Simulation summary

[SCAN] Ti3Hf2C2N3 (space group Cm, No. 8), Si at the C position (Si_C) (next to 3 Hf and 3 Ti), 25% Si doping: D(E) averaged from about 0.4 eV below to about 0.4 eV above E_F = 0.321 states/eV per atom
[DFT-PBEsol] CoAgAl2 (110) (space group P4/mmm, No. 123), 6.1 Å thick film: surface formation energy = 1.67 J/m2
[DFT-PBE] hexagonal tungsten mononitride (space group P-6m2, No. 187), Nb at the W position (Nb_W), 1 of 18 replaced: cell parameter a = 2.875 Å, c-axis lattice parameter = 2.899 Å, average distance from the impurity site to the 6 nearest atoms = 2.221 Å, relative change in volume per atom = 0.275 %
[DFT (LDA)] chromium niobate (CrNbO4) (space group I-4m2, No. 119), (100) surface plane, 7.7 Å thick film: theoretical energy band gap = 0.16 eV [lab value: bulk CrNbO4 (alloy, P42/mnm): band gap 2.39 eV (UV-vis diffuse reflectance)]